| compound | space group | case | experimental value | method | remark | result |
|---|---|---|---|---|---|---|
| tetragonal Cu4Zn5 | I4/mmm | - | - | r2SCAN meta-GGA | - | N(E) within ~0.2 eV of E_F 0.204 states/eV per atom |
| orthorhombic Mg3In2Sn3 | Immm | - | - | rSCAN | - | N(E) within ~0.2 eV of E_F 0.389 states/eV per atom |
| cubic FeIn4 | Im-3m | - | - | HSEsol | doubtful | N(E) within ~0.2 eV of E_F 0.459 states/eV per atom; polycrystalline shear modulus in the Voigt-Reuss-Hill approximation 31.74 GPa; Hill-averaged Young's modulus 80.76 GPa; elastic stiffness constant C11 102.9 GPa; elastic stiffness constant C12 37.13 GPa; elastic stiffness constant C44 31.01 GPa |
| NiAs-type TiTe | - | - | - | HSE06 hybrid DFT | - | N(E) within ~0.2 eV of E_F 0.484 states/eV per atom; average Fermi velocity 2.740 10⁵ m/s |
| Co2PtCu | Pmmm | - | - | SOGGA | - | N(E) within ~0.2 eV of E_F 1.092 states/eV per atom; average Fermi velocity 2.650 10⁵ m/s; spin polarisation of the electronic states near the Fermi level -69.95 %; largest atomic spin magnetic moment 1.701 μB; MAE per atom (> 0 for easy axis) 0.306 meV/atom; magnetocrystalline anisotropy constant K (K > 0 for an easy axis) 4.137 MJ/m³ |
| tetragonal Co3Pd5 | P4/mmm | - | - | DFT (PBEsol) | - | N(E) within ~0.2 eV of E_F 1.049 states/eV per atom; spin polarisation of the electronic states near the Fermi level -69.79 %; largest atomic spin magnetic moment 1.968 μB |
| tetragonal SrFe2Se4 | I4/m | - | - | DFT (PBEsol) | - | N(E) within ~0.2 eV of E_F 0.707 states/eV per atom; spin polarisation of the electronic states near the Fermi level -20.05 %; largest atomic spin magnetic moment 0.446 μB |
| PdNiGe2 | P4mm | - | - | DFT-LDA | - | N(E) within ~0.2 eV of E_F 0.298 states/eV per atom; average Fermi velocity 6.260 10⁵ m/s |
| B19 TiAu | - | - | ordered moment = 0.15 μB (orthorhombic Pmma, for Ti, neutron diffraction) | r2SCAN meta-GGA | - | N(E) within ~0.2 eV of E_F 0.758 states/eV per atom; average Fermi velocity 3.623 10⁵ m/s; spin polarisation of the electronic states near the Fermi level 5.52 %; largest atomic spin magnetic moment 0.897 μB |
| Co5CuAl4 | P4/mmm | on the lattice of Ir5CuAl4 | - | DFT (PBEsol) | - | N(E) within ~0.2 eV of E_F 0.840 states/eV per atom; spin polarisation of the electronic states near the Fermi level -48.63 %; largest atomic spin magnetic moment 0.768 μB |
| trigonal BaPtBiO6 | P312 | - | - | LAK | - | N(E) within ~0.2 eV of E_F 0.864 states/eV per atom |
| rhombohedral LiZn5Ga4 | R-3m | - | - | r2SCAN meta-GGA | - | N(E) within ~0.2 eV of E_F 0.272 states/eV per atom |
| FePd6Ni2 | Fmmm | +1.2% biaxial strain in the (001) plane | - | r2SCAN meta-GGA | - | N(E) within ~0.2 eV of E_F 0.664 states/eV per atom; spin polarisation of the electronic states near the Fermi level -58.84 %; largest atomic spin magnetic moment 3.429 μB |
| monoclinic Co2Pd3Pt4 | C2/m | - | - | r2SCAN meta-GGA | - | N(E) within ~0.2 eV of E_F 0.826 states/eV per atom; spin polarisation of the electronic states near the Fermi level -39.56 %; largest atomic spin magnetic moment 2.241 μB |
| hexagonal Y3NiZn2Al3 | P-62m | uniaxially strained by +2% along [0001], zero transverse strain | - | vdW-DF2 | - | N(E) within ~0.2 eV of E_F 0.736 states/eV per atom; strain energy per atom 2.592 meV/atom; uniaxial stress σ (positive in tension) 1.894 GPa |
| rhombohedral Hf5In2N3 | R-3m | - | - | DFT (PBEsol) | - | N(E) within ~0.2 eV of E_F 0.369 states/eV per atom |